Computed values

formula  space group  theory  remark  formation energy per atom [eV atom⁻¹]  measured
L12 AuCu$_{3}$  Pm$\bar{3}$m  vdW-DF3-opt2  doubtful: it includes the strain energy of another functional's geometry  -0.04  formation enthalpy -29 kJ/mol (320 K)